Computed values

At the PBE+D3 level, CdSn$_{3}$Cu$_{2}$O$_{6}$ (P4mm, #99) shows a density of states within about 0.4 eV of the Fermi level of 0.247 states/eV per atom and a spin polarisation near the Fermi level of -7.94 %.
According to r²SCAN+rVV10, PtCoGeSi (Pmn2$_{1}$, #31) has a density of states at the Fermi level of 0.158 states/eV per atom.
At the DFT-PBEsol level, GeTiO$_{3}$ (Pm$\bar{3}$m, #221) shows a calculated band gap of 2.03 eV.
At the DFT-PBEsol level, IrPt3Si4 (Pm) (+4.5% shear strain between [001] and [010]) shows a density of states within about 0.2 eV of the Fermi level of 0.248 states/eV per atom.
According to DFT-PBEsol, MgSnN$_{2}$ (P3m1, #156) has an elastic constant C44 of 48.17 GPa.
According to DFT-PBEsol, GeVCSn (P3m1, #156) (remark: doubtful) has a spin polarisation near the Fermi level of -8.33 %.
According to PBE+U, Na4Mn3FeO8 (P2/m) has a net magnetic moment of 0.06 μB per atom.
At the DFT (LDA) level, Ag$_{3}$Cu$_{3}$Sn$_{2}$ (Pmm2, #25) shows a lattice constant a of 4.469 Å, a lattice constant b of 5.714 Å, a lattice constant c of 4.891 Å, a density of 9.994 g/cm³, a mean distance to the nearest neighbour of 2.702 Å and a shortest distance from Cu to its first shell of neighbours of 2.660 Å.
According to DFT (LDA), TiSeTe (P$\bar{6}$m2, #187) has a volume of 22.6 Å³ per atom.
According to DFT-PBEsol, K$_{3}$TaNb$_{2}$O$_{9}$ (Amm2, #38) ((100) biaxial strain, ε = +1.5%) has an energy relative to the unstrained cell of 3.876 meV/atom and a mean in-plane stress, positive in tension of 3.228 GPa.
According to PBE+D3(BJ), TiMoS$_{4}$ (P$\bar{6}$m2, #187) (at a pressure of 0.5 GPa) has a volume of 17.6 Å³ per atom.
According to DFT-PBEsol, In$_{2}$Ga$_{5}$N$_{7}$ (I$\bar{4}$m2, #119) ((001) biaxial strain, ε = +1.6%) has an energy relative to the unstrained cell of 4.104 meV/atom and a mean in-plane stress, positive in tension of 3.274 GPa.
At the RPBE+D3 level, a 2D sheet of BiInTe$_{3}$ (remark: doubtful) shows an electron affinity of 4.58 eV.
According to PW91, rock-salt SnAs (Fm$\bar{3}$m, #225) has a volume of 24.5 Å³ per atom.
According to DFT-PBE, YGa$_{3}$N$_{4}$ (Pc, #7) has a calculated smallest direct gap of 1.720 eV.
At the PW91 level, MoTi$_{2}$Al (Fm$\bar{3}$m, #225) shows a density of states within about 0.2 eV of the Fermi level of 0.708 states/eV per atom and a mean Fermi velocity of 3.173 10⁵ m/s.
At the DFT-PBE level, Ga$_{6}$PNAs$_{3}$Sb (Cm, #8) ((010) biaxial strain, ε = +0.5%) shows a density of states within about 0.4 eV of the Fermi level of 0.089 states/eV per atom, an energy relative to the unstrained cell of 0.505 meV/atom and a mean in-plane stress, positive in tension of 0.690 GPa.
According to optB88-vdW, MoGeSi (Cmmm) has a density of states within about 0.2 eV of the Fermi level of 0.149 states/eV per atom.
At the DFT-PBE level, RuCo$_{2}$Ni$_{2}$Si$_{10}$ (R$\bar{3}$m, #166) ((0001) biaxial strain, ε = +1%) shows a density of states within about 0.4 eV of the Fermi level of 0.276 states/eV per atom.
At the DFT (LDA) level, ZrTi3Si4 (Pmmm) shows a density of 4.919 g/cm³, a mean distance to the nearest neighbour of 2.607 Å, a lattice constant a of 3.641 Å, a lattice constant b of 4.241 Å, a lattice constant c of 7.589 Å and a mean distance from the Zr site to its 12 nearest neighbours of 2.787 Å.
At the DFT-PBEsol level, PdNi3Sn2Si2 (Pm) (-1.5% biaxial strain in the (001) plane, other dimensions held) shows a density of states within about 0.2 eV of the Fermi level of 0.428 states/eV per atom, an energy relative to the unstrained cell of 7.097 meV/atom and a mean in-plane stress, positive in tension of -5.114 GPa.
Measurements on Co (Fm-3m) find a C12 of 160 GPa (298 K), a C44 of 92 GPa (298 K) and a Poisson's ratio of 0.337 (β (fcc), 298 K). Measurements on Co (cubic close-packed (fcc), nanocrystalline, Fm-3m) find an ordered moment of 1.8 μB (film, 21.6 nm, for Co, 300 K, SQUID magnetometry). Measurements on Co (fcc + hcp) find a transverse speed of sound of 2.98 km/s (polycrystal, cast, mixed 33% fcc and 67% hcp). Measurements on Co (hcp, P63/mmc) find a longitudinal speed of sound of 5730 m/s (293 K). At the RPBE level, Co (Fm$\bar{3}$m, #225) shows an elastic constant C12 of 149.0 GPa, an elastic constant C44 of 130.3 GPa, a largest spin moment on one atom of 1.762 μB, a Poisson's ratio (Hill average) of 0.286, a longitudinal speed of sound in a polycrystal of 5.971 km/s and a transverse speed of sound in a polycrystal of 3.269 km/s.
According to SevenNet-0 (machine-learned potential), LaFe2Pb2 (I4/mmm) has a formation energy of 0.08 eV per atom.
According to DFT (r2SCAN), gamma-HMnO2 (P21/c) (at 16 GPa) has a longest distance from H to its first shell of neighbours of 1.047 Å and a change in volume of -9.948 %.